formula & symmetry & system & functional & remark & result & experiment \\
\hline
Mg3GeO4 & Cm, #8 & - & rev-vdW-DF2 & - & volume 10.9 Å³/atom & - \\
K2TaSbO6 & P4/mmm, #123 & uniaxially strained by +3% along [110] & DFT-r2SCAN & - & computed smallest direct gap 1.707 eV & - \\
NiSb (nickel antimonide) & F-43m, #216 & - & DFT-PBE & - & density 6.474 g/cm³; mean distance to the nearest neighbour 2.468 Å; lattice constant a 5.699 Å; shortest distance from Ni to another atom 2.468 Å & NiSb (breithauptite, niccolite type, P63/mmc): density = 8.639 g/cm³ (298 K, X-ray diffraction) \\
SrHfNi4Si4 & C2/m, #12 & (010) plane strained biaxially by +1.5% & DFT-PBEsol & - & longest distance from Hf to its first shell of neighbours 3.107 Å; strain normal to the (010) plane -1.294 % & - \\
Co2PtNiSi4 & Pm, #6 & (010) plane strained biaxially by +2% & vdW-DF-C09 & - & density of states within about 0.2 eV of the Fermi level 0.346 states/eV per atom; energy relative to the unstrained cell 4.656 meV/atom; mean in-plane stress, positive in tension 2.800 GPa & - \\
C (carbon) & Fmmm, #69 & uniaxially strained by -1% along [100] & optB88-vdW & without LO-TO splitting & highest zone-center phonon frequency 1581 cm-1 & C (Fmmm): highest zone-centre phonon = 1584 cm⁻¹ (nanostructure, Raman) \\
CuAu-type InGaP2 & - & - & GW (G0W0 from PBE) & - & computed band gap 1.43 eV & InGaP2 (phase not stated): band gap = 1.83 eV (p-type) \\
NaBrF & I4/mmm, #139 & - & DFT-PBEsol & - & volume 19.1 Å³/atom & - \\